{"compound": "Al4PtIr", "space_group": "C2/m, #12", "method": "DFT-HSE06", "calculated band gap [eV]": 0.00}
{"compound": "Zn4BeS3Te2", "space_group": "R3m, #160", "method": "DFT-HSE06", "calculated band gap [eV]": 1.39}
{"compound": "SnO2 (tin dioxide)", "space_group": "P1, #1", "method": "HISS", "calculated band gap [eV]": 5.17, "experiment": "SnO2 (P42/mnm): band gap = 3.6 eV (300 K, optical)"}
{"compound": "InAlGa2P4", "space_group": "Amm2", "system": "on the lattice of InAlGa2As4", "method": "DD-r²SCANH", "calculated band gap [eV]": 1.72}
{"compound": "Al2GaScN4", "space_group": "Cmmm, #65", "system": "ε_biax = +2% in the (100) plane", "method": "DFT-HSE06", "calculated band gap [eV]": 3.48}
{"compound": "Pb4GeTe5", "space_group": "I4/mmm, #139", "system": "lattice parameters set to Pb4SnTe5 values", "method": "DSH", "calculated band gap [eV]": 1.00}
{"compound": "In4As2PSb", "space_group": "I-4, #82", "system": "ε_biax = +1% in the (001) plane", "method": "DFT-HSE06", "calculated band gap [eV]": 0.39}
{"compound": "Os2Mg2P", "space_group": "P4/mbm, #127", "method": "DFT-HSE06", "calculated band gap [eV]": 0.00}
{"compound": "Zr4AgCu", "space_group": "I422", "method": "DFT-r2SCAN", "calculated band gap [eV]": 0.00}
{"compound": "ZnNiLu2", "space_group": "Amm2, #38", "method": "rev-vdW-DF2", "calculated band gap [eV]": 0.00}
{"compound": "TaCaNO2", "space_group": "P4mm, #99", "method": "DFT-r2SCAN", "remark": "doubtful: two programs disagree under PBEsol", "calculated band gap [eV]": 2.45, "experiment": "TaCaNO2 (Pnma): optical gap = 2.4 eV (powder, diffuse reflectance onset)"}
{"compound": "Nb4Ta2C3N3", "space_group": "P3m1, #156", "method": "DFT-HSE06", "calculated band gap [eV]": 0.00}
{"compound": "Ni2VHfGe4", "space_group": "P4mm, #99", "method": "DFT-PBEsol", "calculated band gap [eV]": 0.00}
{"compound": "Nb4S5Se3", "space_group": "P3m1, #156", "method": "EV93", "calculated band gap [eV]": 0.00}
{"compound": "AlCuMo2", "space_group": "I4/mmm, #139", "method": "DFT-r2SCAN", "calculated band gap [eV]": 0.00}
{"compound": "YScIn2N4", "space_group": "P4mm", "system": "+1% biaxial strain in the (001) plane", "method": "DFT-HSE06", "calculated band gap [eV]": 1.56}
{"compound": "Al3BP4", "space_group": "P-4m2, #115", "method": "revTPSS", "calculated band gap [eV]": 0.98}
{"compound": "AlScAg2O4", "space_group": "P-3m1, #164", "system": "superlattice with 1/1 periodicity", "method": "DFT-r2SCAN", "calculated band gap [eV]": 2.00}
{"compound": "Zn4HfY", "space_group": "P4/mmm, #123", "system": "lattice parameters set to YHfCu4 values", "method": "WC", "calculated band gap [eV]": 0.00}
{"compound": "alpha-molybdenum ditelluride", "system": "+3.6% shear, axes [11-20] and [0001]", "method": "DFT (LDA)", "calculated band gap [eV]": 0.54, "experiment": "unstrained MoTe2 (P63/mmc): band gap = 1.0 eV (indirect, bulk)"}
{"compound": "alpha-MnSe", "space_group": "Fm-3m", "method": "DFT-HSE06", "remark": "not the ground state", "calculated band gap [eV]": 1.06, "experiment": "band gap = 2.5 eV (NaCl type)"}
{"compound": "AgNiCo", "space_group": "Imm2, #44", "system": "lattice parameters set to CoNiCu values", "method": "DFT-r2SCAN", "calculated band gap [eV]": 0.00}
{"compound": "TaNbB2", "space_group": "Pmc21, #26", "method": "r²SCAN+SOC", "calculated band gap [eV]": 0.00}
{"compound": "CH3Cl", "space_group": "Cmc21", "method": "PBEsol+D3(BJ)", "calculated band gap [eV]": 5.45}
{"compound": "AgPdTi4", "space_group": "Cmmm, #65", "method": "DFT-HSE06", "calculated band gap [eV]": 0.00}
{"compound": "SnNb2O6 (tin niobate)", "space_group": "C2/c, #15", "system": "ε_biax = -4.5% in the (001) plane", "method": "DFT-PBEsol", "calculated band gap [eV]": 1.56, "experiment": "unstrained SnNb2O6 (C2/c): band gap = 2.4 eV"}
{"compound": "CaMg", "space_group": "Cmmm", "method": "DFT (LDA)", "calculated band gap [eV]": 0.00}
{"compound": "Sc2SSe2", "space_group": "R-3m, #166", "method": "DD-RSH-CAM", "calculated band gap [eV]": 2.20}
{"compound": "Mo3Ta4", "space_group": "R-3m, #166", "method": "DFT-HSE06", "calculated band gap [eV]": 0.00}
{"compound": "SiSe2 (silicon diselenide)", "space_group": "C222, #21", "method": "HSE06+D3(BJ)", "calculated band gap [eV]": 1.66, "experiment": "SiSe2 (phase not stated): band gap = 2.4 eV"}
{"compound": "Hf2S3Se", "space_group": "Pm, #6", "system": "ε_biax = -2.25% in the (100) plane", "method": "CAM-B3LYP", "calculated band gap [eV]": 3.78}
{"compound": "GdIr2Si2", "space_group": "I4/mmm", "system": "+1% biaxial strain in the (001) plane", "method": "HSEsol", "calculated band gap [eV]": 0.00}